Calculated properties

DFT-PBEsol run on TlHgRhI6 (space group P312) (remark: without LO-TO splitting) finished: top optical phonon = 205 cm-1
DFT (r2SCAN) run on In2Al3As3Bi2 (space group R3m, rhombohedral), using the In2Al3As3Sb2 cell parameters (remark: without LO-TO splitting) finished: top optical phonon = 350 cm-1
DFT-PBEsol run on L10 NiFe, under +1.2% shear between [001] and [100] (remark: without LO-TO splitting) finished: top optical phonon = 299 cm-1
DFT (r2SCAN) run on Ni7Al (space group I4/mmm, tetragonal), biaxially strained by +0.75% in the (100) plane (remark: without LO-TO splitting) finished: top optical phonon = 341 cm-1
DFT (r2SCAN) run on GaAlP2 (space group R-3m, rhombohedral), biaxially strained by +2% in the (0001) plane (remark: without LO-TO splitting) finished: top optical phonon = 460 cm-1
DFT (r2SCAN) run on SnGeSTe (space group Cm, monoclinic) (remark: without LO-TO splitting) finished: top optical phonon = 258 cm-1
DFT-PBEsol run on HfCo2Ag (space group P4/mmm, tetragonal) (remark: without LO-TO splitting) finished: top optical phonon = 249 cm-1
DFT (r2SCAN) run on Ti2Nb5 (space group R-3m, rhombohedral) (remark: without LO-TO splitting) finished: top optical phonon = 227 cm-1
DFT-PBEsol run on B2 PdCu (space group Pm-3m, cubic) (remark: without LO-TO splitting) finished: top optical phonon = 223 cm-1
DFT (r2SCAN) run on Cs2PbF6 (space group P-3m1, trigonal), external pressure of 3 GPa (remark: without LO-TO splitting) finished: top optical phonon = 517 cm-1
rVV10 run on Tl3Ga3SeS2Te3 (space group P1, triclinic) (remark: without LO-TO splitting) finished: top optical phonon = 319 cm-1
DFT (r2SCAN) run on Mg3Y6Cu2Ni (space group Cmmm, orthorhombic), +1% equibiaxial strain in (010), other strain components zero (remark: without LO-TO splitting) finished: top optical phonon = 215 cm-1
rVV10 run on WSeTe (space group C2/m), -3% biaxial strain in the (100) plane, other dimensions held (remark: without LO-TO splitting) finished: top optical phonon = 281 cm-1
optB88-vdW run on AlNbO4 (aluminum niobate) (space group F-43m, cubic) (remark: without LO-TO splitting) finished: top optical phonon = 1013 cm-1
DFT (r2SCAN) run on WGe5C6 (space group C222, orthorhombic), external pressure of 3 GPa (remark: without LO-TO splitting) finished: top optical phonon = 782 cm-1
DFT (r2SCAN) run on CaMg2H6 (space group P4/mmm, tetragonal), +2.4% equibiaxial strain in (110), other strain components zero (remark: without LO-TO splitting) finished: top optical phonon = 1624 cm-1
DFT-PBEsol run on Ti6PdSb2 (space group P-62m, hexagonal) (remark: without LO-TO splitting) finished: top optical phonon = 287 cm-1
rVV10 run on GeO (germanium monoxide) (space group Imm2, orthorhombic) (remark: without LO-TO splitting) finished: top optical phonon = 569 cm-1
DFT-PBEsol run on KRb3Sr4Bi4 (space group I4mm, tetragonal) (remark: without LO-TO splitting) finished: top optical phonon = 143 cm-1
hybrid DFT (HSE06) run on Rh5Cd (space group P4/mmm) (remark: without LO-TO splitting) finished: top optical phonon = 239 cm-1
PET-OMat-S (machine-learned potential) run on D019 MoRh3 (remark: without LO-TO splitting) finished: top optical phonon = 251 cm-1
hybrid DFT (HSE06) run on YZnSn2 (space group P4/nmm, tetragonal), biaxially strained by -1% in the (001) plane (remark: without LO-TO splitting) finished: top optical phonon = 188 cm-1
revPBE0 run on BaLaS2F (space group P4/nmm), +1% biaxial strain in the (100) plane (remark: without LO-TO splitting) finished: top optical phonon = 369 cm-1
HSE06+D3(BJ) run on Sb2Te (space group P4/nmm, tetragonal) (remark: without LO-TO splitting) finished: top optical phonon = 151 cm-1; vs observed: Sb2Te (P-3m1): highest zone-centre phonon = 162 cm⁻¹ (film, Raman at room temperature)
DFT-PBEsol run on GeSe2O6 (space group P2_1/c, monoclinic), biaxially strained by -1% in the (100) plane (remark: without LO-TO splitting) finished: top optical phonon = 811 cm-1
DFT-PBEsol run on In3GaSb4 (space group I-42m) (remark: without LO-TO splitting) finished: top optical phonon = 203 cm-1
DFT-PBEsol run on rhombohedral barium titanate (remark: without LO-TO splitting) finished: top optical phonon = 513 cm-1; vs observed: highest zone-centre phonon = 522 cm⁻¹ (single crystal, Raman scattering)
DFT-PBEsol run on IrRh2Zn (space group Cmmm) (remark: without LO-TO splitting) finished: top optical phonon = 252 cm-1
DFT-PBEsol run on In2CuGa3O6 (space group C2/m, monoclinic) (remark: without LO-TO splitting) finished: top optical phonon = 622 cm-1
DFT-PBEsol run on Lu2N (space group R-3m, rhombohedral), using the Sc2N cell parameters (remark: without LO-TO splitting) finished: top optical phonon = 498 cm-1
LDA+SOC run on MgSc2GeO6 (space group P-3m1, trigonal), biaxially strained by +1.6% in the (0001) plane (remark: without LO-TO splitting) finished: top optical phonon = 796 cm-1
DFT-PBEsol run on BaCu2GaS4 (space group I-42m, tetragonal) (remark: without LO-TO splitting) finished: top optical phonon = 365 cm-1